Computed values

Within r²SCAN+SOC, tetragonal Cu<sub>5</sub>SnSi [P4/mmm] is found to have a formation energy of 0.03 eV atom⁻¹.
monoclinic SnSe<sub>2</sub>O<sub>6</sub> [P2<sub>1</sub>/c] (+1.2% (100) biaxial strain) was studied in HSE06, where its distance from oxygen to the furthest atom in its first coordination sphere equals 1.702 Å and its ε<sub>⊥</sub> (normal to the (100) plane) equals -0.807 %.
tetragonal MgB<sub>2</sub>GeN<sub>4</sub> [I-42m] (ε_[100] = +1.2%, uniaxial) was studied in HSE06, where its theoretical band-gap energy equals 4.42 eV.
Bi4Se4I3Cl [Cm] was studied in PBEsol+D3(BJ) (remark: doubtful: it includes the strain energy of another functional's geometry), where its formation energy equals -0.60 eV atom⁻¹.
Within LDA, tetragonal Mg<sub>2</sub>HgZnSe<sub>4</sub> [I-42m] is found to have an effective mass of electrons of 0.11 m0.
cubic CsGaH<sub>4</sub> [F-43m] was studied in r²SCAN+D4 (remark: without LO-TO splitting), where its highest Γ-point phonon frequency equals 1852 1/cm.
Within PBEsol, orthorhombic Ba<sub>2</sub>CdO<sub>3</sub> [Immm] is found to have a lowest optical phonon frequency at Γ (imaginary shown as negative) of -137.6 1/cm, an average electronic part of the relative permittivity of 5.021 and a direction-averaged n(0) of 2.241.
trigonal HfMo<sub>2</sub>C<sub>3</sub> [P-3m1] was studied in HSE06, where its theoretical band-gap energy equals 0.00 eV.
Ni4Sn5Ge3 [P-43m] was studied in HISS, where its theoretical band-gap energy equals 0.00 eV.
Rb2HfCl2I4 [C2/m] (+1% uniaxial strain along [100], other dimensions held) was studied in r2SCAN (remark: without LO-TO splitting), where its highest Γ-point phonon frequency equals 290 1/cm.
cubic CoNi<sub>3</sub>Si<sub>8</sub> [Pm-3m] (ε_[110] = -2.25%, uniaxial) was studied in PBEsol, where its dimensionless electron–phonon coupling λ<sub>el</sub>-ph equals 0.167 and its electronic mean free path ℓ at 300 K equals 25.93 nm.
orthorhombic Ba<sub>2</sub>Bi<sub>3</sub> [Immm] was studied in PBEsol (remark: without LO-TO splitting), where its highest Γ-point phonon frequency equals 109 1/cm.
Within r2SCAN, ZrO2 [P42/nmc] is found to have a stiffness matrix element C33 of 309.8 GPa, a stiffness matrix element C44 of 29.89 GPa, a ν<sub>H</sub> of 0.331, a polycrystalline P-wave velocity of 6.948 km s⁻¹, a polycrystalline transverse sound velocity of 3.495 km s⁻¹ and a Debye characteristic temperature from elastic data of 519.9 K. As measured, it has a Poisson's ratio of 0.31 (298 K, partially stabilised with 3 mol% Y2O3). As measured, ZrO2 (phase not stated) has a longitudinal speed of sound of 7020 m/s (ceramic, sample density 5.70 g/cm3) and a transverse speed of sound of 3660 m/s (ceramic, sample density 5.70 g/cm3).
Within PBEsol, trigonal Ge<sub>3</sub>Si [P-3m1] (remark: doubtful: two programs disagree under PBEsol) is found to have a c-axis lattice thermal conductivity at 300 K of 27.13 W/m·K.
Within RPA@r²SCAN, β-Li<sub>3</sub>Sb (remark: doubtful: it includes the strain energy of another functional's geometry) is found to have a formation energy of -0.74 eV atom⁻¹.
Within r2SCAN, trigonal BaMg<sub>5</sub>P<sub>4</sub> [P-3m1] (remark: without LO-TO splitting) is found to have a highest Γ-point phonon frequency of 358 1/cm.
monoclinic Sn<sub>3</sub>SiO<sub>8</sub> [C2/m] was studied in r2SCAN, where its V/N equals 10.9 A^3/atom.
Within HSE06, tetragonal RuCd<sub>2</sub> [I4/mcm] (with the lattice vectors of RuSn<sub>2</sub>) is found to have a theoretical band-gap energy of 0.00 eV.
Mg4ZnTe5 [R3m] was studied in r2SCAN, where its lowest optical phonon frequency at Γ (imaginary shown as negative) equals 25.90 1/cm, its average electronic part of the relative permittivity equals 5.488, its direction-averaged n(0) equals 2.343 and its Δn (n<sub>e</sub> − n<sub>o</sub>) equals -0.041.
Within r2SCAN, tetragonal Mo<sub>4</sub>CoP [I422] (with the lattice vectors of Ta<sub>4</sub>CoP) is found to have an average DOS within approximately ±0.2 eV of the Fermi level of 1.071 states/eV per atom, a Drude plasma energy ħω_p averaged over directions of 2.191 eV, a Drude plasma frequency for light polarized in the basal plane of 2.122 eV, a free-carrier plasma energy in the c direction of 2.324 eV, an orientationally averaged ρλ figure of merit of 18.88 10⁻¹⁶ Ω m² and a product of resistivity and electron mean free path in the ab plane of 19.71 10⁻¹⁶ Ω m².
Within PET-MAD-S 1.6 (machine-learned potential), TlHBr [Immm] (remark: doubtful: the cell is unstable against strain in DFT) is found to have a Hill-averaged shear modulus G<sub>H</sub> of 3.53 GPa, a Young's modulus E in the Hill approximation of 8.87 GPa, a ν<sub>H</sub> of 0.256, a polycrystalline P-wave velocity of 1.454 km s⁻¹, a polycrystalline transverse sound velocity of 0.833 km s⁻¹ and a Debye characteristic temperature from elastic data of 87.69 K.
Within PBEsol, orthorhombic In<sub>2</sub>Ga<sub>3</sub>N<sub>5</sub> [Imm2] is found to have a Hill-averaged shear modulus G<sub>H</sub> of 79.01 GPa, a Young's modulus E in the Hill approximation of 203.8 GPa, a ν<sub>H</sub> of 0.290, an empirically predicted hardness H<sub>V</sub> of 11.93 GPa and a polycrystalline P-wave velocity of 6.382 km s⁻¹.
rhombohedral TaV<sub>2</sub>MoO<sub>6</sub> [R3] (P = 5 GPa) was studied in PBEsol (remark: doubtful: it relaxed to a cell whose proportions differ from the given one's by over 8%; without LO-TO splitting), where its highest Γ-point phonon frequency equals 672 1/cm.
Sc3PdGa3Ge2 [P-62m] was studied in SevenNet-0 (machine-learned potential), where its stiffness matrix element C44 equals 27.83 GPa, its ν<sub>H</sub> equals 0.383, its polycrystalline P-wave velocity equals 4.398 km s⁻¹, its polycrystalline transverse sound velocity equals 1.914 km s⁻¹ and its Debye characteristic temperature from elastic data equals 247.2 K.
tetragonal CrMoNi<sub>10</sub> [I4/mmm] was studied in PET-OMat-S (machine-learned potential), where its Hill-averaged shear modulus G<sub>H</sub> equals 88.89 GPa, its Young's modulus E in the Hill approximation equals 232.9 GPa, its largest normal-mode wavenumber at the simulation cell's Brillouin-zone center equals 281.8 1/cm, its ΔE<sub>mix</sub> vs. P4/mmm CrNi<sub>5</sub> and P4/mmm MoNi<sub>5</sub> equals -7.985 meV atom⁻¹, its ν<sub>H</sub> equals 0.310 and its polycrystalline P-wave velocity equals 5.964 km s⁻¹.
Zr6Cr3CuIr2 [Cmmm] was studied in r²SCAN+rVV10, where its average DOS within approximately ±0.4 eV of the Fermi level equals 0.684 states/eV per atom, its spin polarisation of the electronic states near the Fermi level equals -41.06 % and its largest on-site spin moment equals 2.386 μ_B.
monoclinic Cs<sub>2</sub>ScAlTe<sub>4</sub> [C2] was studied in SOGGA11 (remark: doubtful: it relaxed to a cell whose proportions differ from the given one's by over 8%), where its lowest optical phonon frequency at Γ (imaginary shown as negative) equals 16.49 1/cm, its average electronic part of the relative permittivity equals 3.315 and its direction-averaged n(0) equals 1.821.
trigonal MgZn<sub>2</sub>O<sub>3</sub> [P31m] was studied in SOGGA, where its theoretical smallest valence-to-conduction band gap at the same k-point equals 1.374 eV. When MgZn2O3 (alloy, P63mc) is measured, the band gap is 3.99 eV (film, optical transmission).
rhombohedral Ba<sub>2</sub>AuO<sub>2</sub>Cl [R-3m] (+2% equibiaxial strain in (11-20), other strain components zero) was studied in PBEsol (remark: without LO-TO splitting), where its highest Γ-point phonon frequency equals 579 1/cm.
Pd4Ni [I4/mmm] was studied in r2SCAN, where its V/N equals 14.2 A^3/atom.
Within PBEsol, Nowotny–Juza LiZnN (ε_[111] = -1%, uniaxial) is found to have a theoretical band-gap energy of 0.68 eV. Experimentally, unstrained LiZnN (F-43m) has a band gap of 1.91 eV (at an unstated temperature).
Within HSE06, hexagonal SrO [P6<sub>3</sub>/mmc] is found to have a theoretical band-gap energy of 4.01 eV. Measurements on SrO (Fm-3m) find a band gap of 5.8 eV.